Formula & Symmetry & lab value & Functional & Result \\
\hline
NiCO3 & Pna21 & NiCO3 (R-3c): refractive index 1.721 (at 589 nm, along c, optical examination in visible light); NiCO3 (calcite type, R-3c): refractive index 1.93 (at 589 nm, in the basal plane) & r2SCAN+U shifted to the HSE06 gap & a-axis refractive index at 589 nm 1.75; refractive index along the b axis at 589 nm 1.82; refractive index for 589 nm light polarised parallel to the c-axis 1.84 \\
CaBi$_{4}$O$_{9}$ & P2/c & - & r2SCAN shifted to the HSE06 gap & RI at 589 nm (vibration direction 7° from a) 2.51; refractive index along the b axis at 589 nm 2.60; principal refractive index at 589 nm (axis nearly normal to the ab plane) 2.64 \\
CsRb3Zn2Pb2 & Pm & - & r2SCAN shifted to the HSE06 gap + SOC & refractive index along the b axis at 589 nm 3.38; RI at 589 nm (vibration direction 26° from a) 2.51; refractive index at 589 nm at 45° to the c axis 4.23 \\
LiPb2B5O10 & P21/m & - & r2SCAN shifted to the HSE06 gap & refractive index at 589 nm at 53° to the c axis 1.85; RI at 589 nm (vibration direction 35° from a) 1.85; refractive index along the b axis at 589 nm 1.87 \\